## AgGa2Te3I in P1
HSE06 results
calculated band gap: 2.1 eV

## TiOsGe in Ima2
r2SCAN results
magnetic moment: 0.0 μ_B/atom

## ZrTi2N in C2/m
r2SCAN results
magnetic moment: 0.0 μ_B/atom

## CsAsCl4 in P21
diffusion Monte Carlo on cohesion (with LDA's fixed nodes, against r2SCAN) results
cohesive energy correction ΔE_coh from diffusion quantum Monte Carlo: 0.01 eV atom⁻¹

## C12TeF10 in P21
HSE06 results
calculated band gap: 3.7 eV

## Ca2ZnO3 in Cmc2_1
G0W0 with the Bethe-Salpeter equation (from r2SCAN) results
remark: estimated for the indirect exciton, with the direct one at 4.37 eV
calculated G0W0+BSE optical gap: 4.23 eV

## AsF5(0001) in P6_3/mmc
r2SCAN+rVV10 results
surface formation energy: 0.1 J m⁻²

## enargite-type Cu3PS4
r2SCAN results
energy change ΔE on losing sulfur as a solid: 0.65 eV per S atom
weight loss as sulfur in the first decomposition step: 30.5 %

## Ti3NbIn2N2 in P3m1, double counting: fixed, bands: r2scan, kelvin: 600
r2SCAN+DMFT at 600 K with a fixed double counting, paramagnetic results
paramagnetic DMFT band gap: 0.0 eV
DMFT mass renormalization: 1.18

## GaV2MoO6 in R3
r2SCAN results
magnetic moment: 0.0 μ_B/atom

## Fe5Co24(100) in I-43m
r2SCAN results
surface formation energy: 2.4 J m⁻²

## AlB2-type YSi2
the RPA on formation and cohesion (on r2SCAN's orbitals) results
cohesive energy in the random-phase approximation: 4.90 eV atom⁻¹
formation energy in the random phase approximation: -0.50 eV atom⁻¹

## LaPt2GaSi in P4/nmm, (100) surface
r2SCAN results
surface formation energy: 1.2 J m⁻²

## chalcopyrite MgSiAs2
HSE06 results
calculated Eg (direct): 1.78 eV
measured: optical gap 1.83 eV (at an unstated temperature)

## Al5Sb3Te3 in Pmm2
HSE06 results
calculated band gap: 1.5 eV

## Fe5Ni7 in P4/mmm
r2SCAN results
remark: not an altermagnet
transport spin polarization for the optimal current direction: 0.00 %
largest altermagnetic band splitting: 0.00 eV
average AM spin splitting: 0.000 eV

## beta-Cu2V2O7 in C2/c
r2SCAN results
largest site-resolved magnetic moment: 0.66 Bohr magnetons
spontaneous magnetization: 0.00 T
lowest energy among non-FM spin configurations, referenced to FM: -17 meV per magnetic atom
measured: Cu2V2O7 (Fdd2): ordered moment 0.93 μB (for Cu, neutron diffraction)

## Th3Si2 in P4/mbm
r2SCAN results
K0: 92 GPa

## AcFe2H6 in P6/mmm
r2SCAN results
largest site-resolved magnetic moment: 2.11 Bohr magnetons
spontaneous magnetization: 0.00 T
unsigned degree of spin polarisation at EF: 0.00 %
lowest energy among non-FM spin configurations, referenced to FM: -27 meV per magnetic atom

## AcAlO3 in Pm-3m
HSEsol results
heat of formation: -3.5 eV atom⁻¹

## MgMnTi2O6 in R3
LDA+U, by the generalised Bloch theorem results
GBT spin-spiral energy gain ΔE vs. the lowest collinear state: 0.0 meV per magnetic atom

## Sr2GaTaO6 in I4/m
the RPA on formation and cohesion (on r2SCAN's orbitals) results
cohesive energy in the random-phase approximation: 5.92 eV atom⁻¹
formation energy in the random phase approximation: -3.06 eV atom⁻¹

## Ca3LaCr2Ti2O12 in P1
HSE06 results
calculated band gap: 0.9 eV

## Li4Ni3Ti3Nb2O16 in P1
r2SCAN+U results
crystallographic density Dx: 4.35 g/cm3
E_hull (compound itself excluded from the hull): 36 meV atom⁻¹